Simulation summary

Fe3Co4Ge in P4/mmm; HSE06 hybrid DFT; calculated energy band gap: 0.00 eV
C3BrN in P21/m, at 3 GPa; rVV10; calculated energy band gap: 2.82 eV
GaAlN2 in P3m1, at 6 GPa; DFT-LDA; calculated energy band gap: 3.24 eV
Be3CdZn3S7 in R3m; vdW-DF3-opt2; calculated energy band gap: 1.78 eV
ordered Cs0.75Na0.25Au in Pm-3m; r2SCAN meta-GGA; calculated energy band gap: 1.07 eV
Sr2AlFeO6 in Fm-3m; BEEF-vdW (remark: not the ground state); calculated energy band gap: 0.00 eV
BeHgZnSe3 in Imm2; HSE06 hybrid DFT; calculated energy band gap: 1.65 eV
Pt2B in P6_3/mmc; MS-B86bl; calculated energy band gap: 0.00 eV
FeNiP in P-62m; PBEsol+DMFT; calculated energy band gap: 0.00 eV
Sr2NCl in P63/mmc, on the lattice of Ca2NCl; GW (G₀W₀@PBE); calculated energy band gap: 2.60 eV
AlBAs2 in R3m, at 5 GPa; PBE0; calculated energy band gap: 1.82 eV
PbZnSeTe in Cc, on the lattice of CdZnSeTe; DFT (PBEsol); calculated energy band gap: 0.40 eV
CaAuLi in Cm; r2SCAN+SOC; calculated energy band gap: 0.00 eV [experiment: CaAuLi (Pnma): band gap = 0 eV (metallic, no gap)]
ordered Ga0.5Al1.5Se0.5Te2.5 in Pm, on the lattice of GaSb3SeTe5; rev-vdW-DF2; calculated energy band gap: 0.28 eV
AlB2N3 in P3m1; MN12-SX; calculated energy band gap: 4.62 eV
Ga4AlP2N2Sb in Imm2; HSE06 hybrid DFT; calculated energy band gap: 0.00 eV
Pt3Se4S2 in C2/m; N12-SX; calculated energy band gap: 0.70 eV
ordered In0.5Ga0.5P0.5Sb0.5 in Pmm2; HSE06 hybrid DFT; calculated energy band gap: 0.63 eV
CaGe2Zn2 in I4/mmm; HSE12; calculated energy band gap: 0.00 eV
Heusler TiCo2Sn; DFT (PBEsol); calculated energy band gap: 0.00 eV
sphalerite-type cadmium(II) selenide; DFT-LDA; calculated energy band gap: 0.27 eV [experiment: band gap = 1.7 eV (sphalerite, 300 K, direct)]
Rb2KTcO4 in I-4, at 5 GPa; optB88-vdW; calculated energy band gap: 0.95 eV
BaAgO2 in Cmmm, on the lattice of SrAgO2; SCAN; calculated energy band gap: 0.00 eV
BaAu2GaIn in F222; HSE06 hybrid DFT; calculated energy band gap: 0.00 eV